First-principles data

Formula  Symmetry  System  Method  Remark  Result  experiment
VTe  Cmcm, No. 63  (001) biaxial strain, ε = +1%  PBEsol  -  lattice constant a 4.233 Å; lattice constant b 7.259 Å; lattice constant c 5.392 Å; density 7.158 g/cm³; mean distance to the nearest neighbour 2.737 Å; shortest distance from V to its first shell of neighbours 2.696 Å  -
InSbSeTe₂  R3m, No. 160  external pressure of 2 GPa  rev-vdW-DF2  -  volume 28.6 Å³/atom  -
Ag₂CdGeSeTe₃  Ama2, No. 40  -  PBEsol  -  calculated band gap 0.00 eV  -
As₃Al₂N₃P₂  Cm, No. 8  -  r2SCAN  -  density 3.741 g/cm³; mean distance to the nearest neighbour 1.979 Å; lattice constant a 20.53 Å; lattice constant b 3.282 Å; lattice constant c 5.065 Å; β of the conventional cell 95.42 °  -
HfWSnS₆  Cm, No. 8  -  LDA  -  calculated band gap 0.00 eV  -
ScMo₂AlIn₃  Cm, No. 8  -  PET-OMat-S (machine-learned potential)  -  bulk modulus 113 GPa  -
Cu4InGaAl2S8  Amm2  -  SevenNet-l3i5 (machine-learned potential)  -  volume 19.5 Å³/atom  -
Fe₃Pt  Pm-3n, No. 223  moments aligned in the same direction  BEEF-vdW  -  volume 13.4 Å³/atom  Fe3Pt (Pm-3m): volume 12.97 Å³/atom (diffraction)
ilmenite-type ZnSnO₃  R-3, No. 148  uniaxial [0001] strain of -3%, laterally clamped  r2SCAN0  -  calculated smallest direct gap 4.744 eV  unstrained ZnSnO3 (R-3): band gap 3.7 eV (powder, optical absorption)
RaBi₂O₆  P-31m, No. 162  -  PET-MAD-S 1.6 (machine-learned potential)  -  elastic constant C44 38.79 GPa; Poisson's ratio (Hill average) 0.268; longitudinal speed of sound in a polycrystal 3.950 km/s; transverse speed of sound in a polycrystal 2.225 km/s; elastic Debye temperature 282.4 K  -
ScTiCo₂  P4/mmm, No. 123  -  LDA  doubtful: it includes the strain energy of another functional's geometry  formation energy -0.45 eV/atom  -
MnCo₂  Fd-3m, No. 227  -  r2SCAN  -  formation energy -0.12 eV/atom  -
SnBi₂ZrO₆  R3, No. 146  -  PBEsol  -  volume 15.0 Å³/atom  -
Lu₆P₂SbAs₃  Cm, No. 8  -  PBEsol+SOC  doubtful: it includes the strain energy of another functional's geometry  formation energy -1.41 eV/atom  -
Mg₂Zn₂S₃Se  R3m, No. 160  -  r2SCAN  -  volume 21.8 Å³/atom  -
Rb2I3BrF2  Amm2  Amm2 order with 0% unlike pairs  PET-MAD-S 1.6+D3(BJ) (machine-learned potential)  doubtful  formation energy -1.64 eV/atom  -
Rb₆Bi₂SC₄O₁₆  Fd-3, No. 203  -  HSE06  -  calculated band gap 0.00 eV  -
HfTi₃Mo₂Ge₄  Amm2, No. 38  -  r2SCAN  -  density of states within about 0.2 eV of the Fermi level 0.334 states/eV per atom  -
Sc₆AlN₇  I4/mmm, No. 139  external pressure of 4.5 GPa  N12  -  density of states within about 0.4 eV of the Fermi level 0.036 states/eV per atom  -
CdZn₃Se₂Te₂  Pmm2, No. 25  -  PBEsol  -  electron effective mass 0.07 m_e  -
MnAg₃Zn₄  P4/mmm, No. 123  -  MACE-MPA-0 (machine-learned potential)  -  formation energy -0.03 eV/atom  -
C₆H₆N₂O₅  P2₁/c, No. 14  -  HSE06+D3  -  shortest distance from N to its first shell of neighbours 1.045 Å; longest distance from N to its first shell of neighbours 1.280 Å  -
TiRuPt₂Si₅  P3m1, No. 156  under uniaxial strain of -1.5% in the [0001] direction  PBEsol  -  density of states within about 0.2 eV of the Fermi level 0.372 states/eV per atom; energy relative to the unstrained cell 1.937 meV/atom; uniaxial stress, positive in tension -2.236 GPa  -
SnSi₅N₈  Pm, No. 6  -  GFN1-xTB (tight binding)  -  lowest optical phonon at the zone centre (negative if imaginary) 94.31 cm⁻¹  -
CoNi₅  P4/mmm, No. 123  -  HSE06  -  magnetic moment 0.99 μB/atom  -
FeB  P-6m2, No. 187  under uniaxial strain of +0.75% in the [1-100] direction  HSE12s  -  calculated band gap 0.00 eV  unstrained FeB (Pnma): band gap 0 eV (a metal, no gap)
W3MoMn8  P3m1  -  MACE-MPA-0 (machine-learned potential)  -  shear modulus (Hill average) 92.80 GPa; Young's modulus (Hill average) 244.0 GPa; elastic constant C11 343.6 GPa; elastic constant C12 154.6 GPa; elastic constant C13 158.2 GPa; elastic constant C33 347.1 GPa  -
BaSrCaRuO₆  F-43m, No. 216  -  OFR2  not the ground state  magnetic moment 0.20 μB/atom  -
In₃GaP₃Sb  Amm2, No. 38  -  LDA  -  formation energy -0.19 eV/atom  -
Sn2SeTe  Pmn21  -  r2SCAN+rVV10  -  lattice constant a 4.269 Å; lattice constant b 11.84 Å; lattice constant c 4.729 Å; density 6.172 g/cm³; mean distance to the nearest neighbour 2.848 Å  -
ScHfTaO₆  P-31c, No. 163  -  r2SCAN  -  elastic Debye temperature 507.2 K  -
BaMgCu₂P₂  P-3m1, No. 164  -  r2SCAN+D3(BJ)  -  density of states within about 0.2 eV of the Fermi level 0.076 states/eV per atom  -